Calculated properties

SnI₂ (stannous iodide) in R3̄m, rhombohedral
functional: rev-vdW-DF2
remark: without LO-TO splitting
highest zone-center phonon: 135 cm-1

MoNi₅ in P6̄2m, hexagonal
functional: hybrid DFT (HSE06)
remark: without LO-TO splitting
highest zone-center phonon: 292 cm-1

MgO (magnesium monoxide) in R3m, rhombohedral, in the ZnO lattice
functional: DFT (PBEsol)
remark: without LO-TO splitting
highest zone-center phonon: 647 cm-1
lab value: unstrained MgO (rocksalt, Fm-3m): highest zone-centre phonon 396.5 cm⁻¹ (single crystal, 295 K, infrared reflectance)

HfFe₅ in F4̄3m, cubic, +3.6% axial strain along [110] at fixed cross-section
functional: PET-OMat-S (machine-learned potential)
remark: without LO-TO splitting
highest zone-center phonon: 365 cm-1